First-principles data

crystal & symmetry & case & method & remark & cell volume per atom [A^3/atom] & experiment \\
\hline
Cu$_{4}$RbFr$_{3}$ & Pmmm, No. 47 & -1% isotropic strain within the (001) plane & r²SCAN & - & 39 & - \\
SbGaS2Se & Cmc21 & - & rev-vdW-DF2 & - & 25 & - \\
Y4IrNi3 & I4/mmm & - & SevenNet-l3i5 (machine-learned potential) & - & 20 & - \\
Ti$_{3}$WTaC$_{5}$ & R3m, No. 160 & - & r²SCAN & - & 10 & - \\
Al$_{2}$In$_{4}$P$_{5}$As & P3m1, No. 156 & +1.6% isotropic strain within the (0001) plane & r²SCAN & - & 25 & - \\
Ga$_{4}$Al$_{4}$As$_{6}$BiSb & Pm, No. 6 & - & GFN1-xTB (tight binding) & - & 25 & - \\
C$_{4}$H$_{4}$O$_{2}$ & P$\bar{1}$, No. 2 & pressurized to 2 GPa & HSE06+D3 & - & 9 & C4H4O2 (P-1) at ambient pressure: volume 10.54 Å³/atom (154 K, diffraction) \\
NaBiSn2O6 & P4/mmm & - & SevenNet-l3i5+D3(BJ) (machine-learned potential) & - & 13 & - \\
HfMg$_{2}$GeO$_{6}$ & R3, No. 146 & ordered R3 structure with 54% unlike-atom pairs & MACE-MPA-0 (machine-learned potential) & - & 11 & - \\
Al$_{4}$Cu$_{5}$Ni & P3m1, No. 156 & - & EAM (force field) & - & 14 & - \\
Pt$_{6}$HfGe$_{6}$ & P6/mmm, No. 191 & - & r²SCAN & - & 17 & - \\
Mn$_{6}$SiC$_{2}$F$_{6}$ & P$\bar{3}$1m, No. 162 & - & rev-vdW-DF2 & doubtful & 11 & - \\
Hf$_{2}$Cr$_{2}$C$_{3}$ & R3m, No. 160 & +1% isotropic strain within the (10$\bar{1}$0) plane & GGA-PBEsol & - & 11 & - \\
Y$_{6}$AsBi$_{3}$Sb$_{2}$ & C2, No. 5 & under uniaxial strain of +3% in the [100] direction & PET-OMAD-S (machine-learned potential) & - & 29 & - \\
Mn4Ru8SbAs3 & Pm-3m & - & BEEF-vdW & - & 14 & - \\
Ba2InNbO6 & Fm-3m & - & HSE & - & 14 & - \\
LiBiOSe & P4/nmm & - & GGA-PBEsol & - & 17 & - \\
Au$_{2}$Pt$_{9}$Mn & P4/mmm, No. 123 & - & GGA-PBEsol & - & 15 & - \\
Ga7P2Bi4Sb & R3m & - & PET-MAD-S 1.6 (machine-learned potential) & - & 28 & - \\
TiHf$_{2}$S$_{2}$Se$_{4}$ & P$\bar{3}$m1, No. 164 & - & r²SCAN+rVV10 & - & 23 & - \\
Ge$_{2}$H$_{2}$Cl$_{4}$ & P2$_{1}$/c, No. 14 & - & r²SCAN+D3(BJ) & - & 23 & - \\
SnPb$_{7}$S$_{8}$ & Fm$\bar{3}$m, No. 225 & - & HSE & - & 26 & - \\
NbZrSe$_{4}$ & P2/m, No. 10 & - & GFN1-xTB (tight binding) & doubtful: it relaxed to a cell whose proportions differ from the given one's by over 8% & 21 & - \\
ordered LiBa$_{0.5}$Sr$_{0.25}$Ca$_{0.25}$P & C2/m, No. 12 & - & HSE & - & 23 & - \\